When CsBF4 (Pnma) is measured, the density is 3.305 g/cm³ (barite type). Calculations on CsBF4 (space group Pnma) with r²SCAN+rVV10 yield a mass density of 3.60 g/cm³, a signed distance to the hull of all other phases (positive above) of -229 meV/atom and a cohesive energy of the solid of 5.06 eV atom⁻¹.

With r²SCAN+D4, we obtain for YTe2S (space group Cmcm, #63) a bulk modulus of 48 GPa.

With the study of adsorption in HSE06+D4 (starting from r²SCAN+rVV10's structures), we obtain for the (010) CdAlSbS surface (space group Pca2_1, #29) (slab: large) an energy of adsorption of CO from the D4-corrected HSE06 hybrid functional of -0.28 eV.

Experimentally, Sr2ZnTeO6 (C2/m) has a band gap of 4.14 eV (powder, 298 K, diffuse reflectance). With HSE06, we obtain for Sr2ZnTeO6 (space group I4/m, #87) a calculated minimum direct energy gap of 3.51 eV.